First-principles data

formula	space group	case	theory	remark	result	measured
orthorhombic ordered Mg₀.₇₅Hg₀.₂₅O	Pmn2₁	-	derived from AMSET without the carriers' screening of phonons (r2SCAN's bands fitted to HSE06's, with spin-orbit coupling), and from the phonons' Boltzmann equation (r2SCAN)	-	peak p-type ZT at 900 K with the lattice thermal conductivity scaled from 300 K 0.115	-
orthorhombic Mg₂CdSe₃	Cmc2₁	temperature: 300	r2SCAN+rVV10	-	r2SCAN BTE lattice thermal conductivity along c at 300 K 5.89 W/(m·K)	-
orthorhombic WMoB	Fmmm	(110) face	DFT (PBEsol)	-	E_surf 3.63 J/m²	-
tetragonal Sc₂NiGa₈	P4/mmm	-	DFT (r2SCAN)	-	ΔE_f -0.49 eV per atom	-
Fe6Ge2Si	P-62m	-	DFT (r2SCAN)	-	ρ_calc 7.72 g cm⁻³; ΔE vs. competing phases 53 meV atom⁻¹; cohesive energy E_c 4.57 eV per atom; density of states at the Fermi level 0.33 per eV per atom	-
monoclinic ZnNiGe₂O₆	C2/c	temperature: 300, mass of: Zn, mass: 24.3	Boltzmann equation in the hybrid HSE06, with Zn's mass set to 24.3	without scattering by spins	orientationally averaged κ_ph at T = 300 K from the BTE with HSE06 force constants and an artificial mass for one element 7.74 W/(m·K); largest principal value of the HSE06 BTE lattice thermal conductivity tensor at 300 K after mass substitution on one element 11.98 W/(m·K); smallest eigenvalue of κ_lat (HSE06, phonon BTE, T = 300 K, one element's mass altered) 5.35 W/(m·K); κ_L,max/κ_L,min at 300 K (HSE06 phonon BTE, mass of one element altered) 2.24; average isotopically pure lattice thermal conductivity at 300 K (BTE, HSE06, atomic mass of one element changed) 7.83 W/(m·K); κ_L along a at 300 K (HSE06 BTE, one element's mass changed) 6.43 W/(m·K)	-
NbMo3	Fm-3m	-	G0W0 from r2SCAN	-	hot-electron lifetime at 2 eV (G0W0) 15.8 fs; λ_IMFP of electrons at an energy of 2 eV (G0W0) 7.5 nm; λ_IMFP of electrons at an energy of 5 eV (G0W0) 1.5 nm; quasihole lifetime at 2 eV from one-shot GW 10.0 fs; inelastic scattering length of holes at 2 eV in the G0W0 approximation 4.7 nm	-
Ti2WIn	P4/mmm	-	Eliashberg theory (on r2SCAN's linear response, with PBEsol's spin-orbit correction)	-	product λ⟨ω²⟩ of EPC constant and mean square phonon frequency in r2SCAN, with any SOC correction 209 meV²; ω_ln 18.3 meV	-
rhombohedral As₈S₃	R3̄m	-	r2SCAN+rVV10	-	V/N 21.9 Å³ per atom	-
La3GaO	Pm-3m	-	r2SCAN+rVV10	-	ρ_calc 6.73 g cm⁻³; ΔE vs. competing phases -1 meV atom⁻¹; cohesive energy E_c 5.25 eV per atom; density of states at the Fermi level 0.54 per eV per atom	-
A15 Cr₃Si	-	-	DFT (r2SCAN)	-	V/N 11.5 Å³ per atom	volume = 11.81 Å³/atom (diffraction)
monoclinic RbFeTi₃O₈	Cm	-	r2SCAN+U	-	ΔE_f -2.87 eV per atom	-
ZnSc2O2	I4/mmm	-	isotropic Eliashberg theory in r2SCAN	-	superconducting critical temperature T_c from the isotropic Eliashberg equations 0.0 K	-
monoclinic LaCuTeS	P2₁/c	-	r2SCAN+rVV10	-	ΔE_f -1.52 eV per atom	-
orthorhombic Sr₃CrO₆	Cmc2₁	-	r2SCAN, of the electrons alone, at long wavelengths	-	birefringence 0.248; refractive index 2.174	-
defect chalcopyrite CdIn2Se4	I-4	(102) surface	r2SCAN+rVV10	-	E_surf 0.62 J/m²	-